First-principles data

In experiments on BaMnSb2 (I4/mmm) at ambient pressure, the volume is 31.22 Å³/atom (diffraction). When BaMnSb<sub>2</sub> in I-4m2, tetragonal (P = 8 GPa) is calculated with r2SCAN meta-GGA, the cell volume per atom is 26.7 Å3/atom. We ran PET-OMAD-S (machine-learned potential) on Y<sub>3</sub>TlZnP<sub>4</sub> in P-43m, cubic and found that its cell volume per atom is 29.0 Å3/atom. When LiSbS<sub>2</sub> in Pmmm, orthorhombic (P = 8 GPa) is calculated with PET-OMat-S (machine-learned potential), the cell volume per atom is 19.8 Å3/atom. We ran SevenNet-0 (machine-learned potential) on Sr2TiRuO6 in I4/m (+2.4% biaxial strain in the (001) plane) and found that its cell volume per atom is 12.7 Å3/atom. Experiment gives AgCl (Fm-3m) a volume of 21.33 Å³/atom (diffraction). We ran SCAN on AgCl in P6<sub>3</sub>mc, hexagonal and found that its cell volume per atom is 26.4 Å3/atom. We ran GFN1-xTB (tight binding) on B<sub>4</sub>N<sub>3</sub>P in Pmm2, orthorhombic and found that its cell volume per atom is 10.1 Å3/atom. When Sn<sub>2</sub>Si<sub>4</sub>C<sub>3</sub>Ge<sub>3</sub> in Cm, monoclinic (-1.2% (010) biaxial strain) is calculated with PET-OMat-S (machine-learned potential), the cell volume per atom is 17.2 Å3/atom. We ran DFT (PBE) on Sr<sub>2</sub>TiSnO<sub>6</sub> in Fm-3m, cubic (uniaxial strain ε = -2.4% along [110]) and found that its cell volume per atom is 12.9 Å3/atom.